{"formula": "Hf4AuC2As", "sg": "P-6m2, #187", "xc": "PET-OMat-S (machine-learned potential)", "C44 [GPa]": 81.46, "Poisson's ratio ν_H in the Hill approximation": 0.294, "polycrystalline P-wave velocity [km/s]": 4.548, "polycrystalline transverse sound velocity [km/s]": 2.457, "Debye temperature from elastic constants [K]": 322.5}
{"formula": "Co5Cu3", "sg": "R-3m, #166", "case": "+0.75% biaxial strain in the (0001) plane", "xc": "PET-OMat-S (machine-learned potential)", "energy relative to the unstrained structure [meV per atom]": 1.449, "mean in-plane stress σ_∥ (positive = tensile) [GPa]": 2.712}
{"formula": "LaCuSb2O7Cl", "sg": "P4/mmm, #123", "xc": "PBEsol+SOC", "highest spin magnetic moment among all atomic sites [μB]": 0.562, "largest magnitude of the atomic orbital moment μ_L [μB]": 0.043}
{"formula": "NKN", "sg": "Cm, #8", "experiment": "KNaNb2O6 (alloy, Amm2): Debye temperature = 513.1 K (from elastic constants, ultrasonic interferometry at 2.7-10.8 GPa)", "xc": "GGA-PBEsol", "Debye temperature from elastic constants [K]": 520.7}
{"formula": "CuHg2AlTe4", "sg": "Pmn21, #31", "case": "-3% uniaxial strain along [100], other dimensions held", "xc": "PET-OMAD-S+D3(BJ) (machine-learned potential)", "energy relative to the unstrained structure [meV per atom]": 6.169, "uniaxial stress (tension positive) [GPa]": -2.307}
{"formula": "zirconium monotelluride", "sg": "P-6m2, #187", "case": "+1.2% uniaxial strain along [11-20]", "experiment": "unstrained ZrTe (P-6m2): volume = 23.63 Å³/atom (diffraction)", "xc": "GGA-PBEsol", "volume per atom [A^3/atom]": 23.5}
{"formula": "AgAlSe2O8", "sg": "C2/m, #12", "case": "at 2 GPa", "xc": "HSE", "remark": "doubtful", "reciprocal of the direction-averaged inverse hole effective mass [m_0]": 4.685}
{"formula": "Hf5Al3", "sg": "I4/mcm, #140", "xc": "r²SCAN", "remark": "doubtful", "volume per atom [A^3/atom]": 19.7}